DFT results

| Formula | Space group | System | experiment | Functional | Remark | Highest phonon wavenumber at q = 0 (without LO–TO splitting) [cm⁻¹] |
|---|---|---|---|---|---|---|
| Cu2O | Pn-3m | +3% biaxial strain in the (110) plane | unstrained Cu2O (Pn-3m): highest zone-centre phonon 79 meV (Γ4- (Γ15-) mode) | r2SCAN meta-GGA | without LO-TO splitting | 646 |
| SnHgS2 | R3m | - | - | PET-MAD-S 1.6 (machine-learned potential) | without LO-TO splitting | 299 |
| CsCl-type PdIn | - | -0.8% uniaxial deformation along [110] | - | HSE06 hybrid DFT | without LO-TO splitting | 143 |
| MgZr3 | I4/mmm | under biaxial strain of +1.5% in the (001) plane | - | DFT-LDA | without LO-TO splitting | 268 |
| CdPtSn2O6 | Cmmm | +1.5% uniaxial deformation along [001] | - | MACE-MPA-0 (machine-learned potential) | without LO-TO splitting | 626 |
| InAl3As4 | P-43m | +1.6% uniaxial deformation along [001] | - | DFT (PBEsol) | without LO-TO splitting | 361 |
| Ba2CoAl | R3m | at the lattice parameters of Ba2CoGa | - | PET-OMat-S (machine-learned potential) | without LO-TO splitting | 261 |
| Ga2AlN2P | P3m1 | - | - | r2SCAN meta-GGA | without LO-TO splitting | 656 |
| Ga7Sb5As2 | R3m | at 2 GPa | - | r2SCAN meta-GGA | without LO-TO splitting | 265 |
| In2GaAl2P5 | R3m | at 1 GPa | - | DFT (PBEsol) | without LO-TO splitting | 457 |
| PbB2GeO6 | R-3 | - | - | DFT (PBEsol) | without LO-TO splitting | 1219 |
| ZnIn2 | I4/mcm | - | - | PET-OMat-S (machine-learned potential) | without LO-TO splitting | 157 |
| HfV3N4 | I4/mmm | - | - | MACE-MPA-0 (machine-learned potential) | without LO-TO splitting | 551 |
| Cs2GeCl5Br | I4mm | - | - | r2SCAN meta-GGA | without LO-TO splitting | 297 |
| In3Ga2As4Sb | R3m | under biaxial strain of +2% in the (0001) plane | - | r2SCAN meta-GGA | without LO-TO splitting | 247 |
| AgTlSe2 | R-3m | under biaxial strain of +2.4% in the (11-20) plane, other dimensions fixed | - | DFT (PBEsol) | without LO-TO splitting | 133 |
| SiGe | R-3m | - | Si0.5Ge0.5 (diamond-type random alloy, Fd-3m): highest zone-centre phonon 490 cm⁻¹ (film, 300 K, Raman scattering) | GFN1-xTB (tight binding) | without LO-TO splitting | 432 |
| TeSe2 | C2 | -0.8% uniaxial deformation along [010] | - | optB86b-vdW | doubtful: it relaxed to a cell whose proportions differ from the given one's by over 8%; without LO-TO splitting | 169 |
| ZrIr2 | Cmmm | on the lattice of TiIr2 | - | DFT (PBEsol) | without LO-TO splitting | 295 |
| IBr3 | P-1 | at 1 GPa | - | DFT-LDA | without LO-TO splitting | 218 |
| C49 hafnium disilicide | Cmcm | at 4 GPa | - | DFT (PBEsol) | without LO-TO splitting | 460 |
| AsTe2 | C2/m | - | - | PET-OMat-S (machine-learned potential) | without LO-TO splitting | 207 |
| sphalerite-type cadmium selenide | - | - | zone-centre TO phonon 169 cm⁻¹ (zincblende, 300 K) | HSE06 hybrid DFT | without LO-TO splitting | 162 |
| Al2AsSb | P-4m2 | +2.4% biaxial strain in the (001) plane | - | r2SCAN meta-GGA | without LO-TO splitting | 350 |